Simulation summary

Ru2Rh3Co3 (space group P3m1) | DFT (PBEsol) | ΔEf: 0.09 eV/atom
Si3C5 (space group P-43m) | GFN1-xTB (tight binding) | calculated largest energy gap near the Fermi level: 1.980 eV | calculated energy gap between occupied and unoccupied states: 1.980 eV
MoAl12 (space group Im-3), neutral B interstitial, 26-atom cell | r2SCAN meta-GGA | electronic DOS in a window of about ±0.4 eV centered on the Fermi energy: 0.271 states/eV per atom
InSbSeTe2 (space group R3m), sheet, 2 layers | PBE+D3(BJ) (remark: doubtful) | ionisation energy: 4.33 eV
ZrSnSSe3 (space group Cm) | PBE+D3(BJ) | atomic volume: 24.5 Å^3/atom
wurtzite gallium(III) antimonide (space group P6_3mc), (11-20)-oriented surface, 6.5 Å thick | DFT (PBEsol) | EA: 4.50 eV; vs expt.: GaSb (zinc blende, F-43m): electron affinity 4.06 eV
tetragonal diiron arsenide, (100)-oriented surface, 5.5 Å thick | r2SCAN meta-GGA | total magnetic moment per atom: 1.82 μ_B/atom
MnS (manganous sulfide) (space group Cmc2_1) | r2SCAN meta-GGA | largest single-site spin moment (m_max): 4.079 μ_B; vs expt.: MnS (α, Fm-3m): ordered moment 5 μB (for Mn, low temperature, neutron diffraction)
TaNbRu2 (space group P4/mmm), (110)-oriented surface, 4.3 Å thick | DFT (PBEsol) | E_vac − EF: 4.62 eV
Cu3Ni, slab cut parallel to the (111) plane, ≈8-Å-thick layer | DFT (PBE) | E_vac − EF: 4.87 eV
bcc Fe (space group Im-3m) | DFT (PBEsol) | total magnetic moment per atom: 2.12 μ_B/atom; vs expt.: saturation moment per atom 2.216 μB (α, bcc)
germanium disulphide-II, (110)-oriented surface, 7.9 Å thick | DFT (PBEsol) | avg. NN distance rNN: 2.164 Å | vertical distance between the film's topmost and bottommost nuclei: 7.711 Å | shortest interatomic distance: 2.035 Å
InGaTe2 (space group P63mc), sheet, 2 layers | r²SCAN+D3(BJ) | cleavage energy Ecl: 0.24 J/m²
alpha-cristobalite silicon(IV) oxide | DFT (PBEsol) | a: 5.031 Å | c-axis lattice parameter: 7.015 Å | mass per unit volume: 2.247 g/cm^3 | avg. NN distance rNN: 1.619 Å | mean Si–neighbor distance (4 nearest neighbors): 1.619 Å; vs expt.: a = 4.982, c = 6.963 Å (338 K, diffraction), density 2.26 g/cm³ (cristobalite, X-ray density, phase in fly ash sintered at 1200 C, X-ray diffraction)
FeB-type zirconium monosilicide, (001)-oriented surface, 7.9 Å thick | DFT (PBEsol) | E_vac − EF: 3.95 eV
titanium(IV) oxide-II (space group Pbcn), point defect Ga_Ti, 12.5% Ga substitution | r2SCAN meta-GGA | a: 4.532 Å | lattice parameter b: 5.527 Å | c-axis lattice parameter: 4.908 Å | average bond length at the dopant site (6 nearest neighbors): 1.985 Å | change in average atomic volume: 0.228 %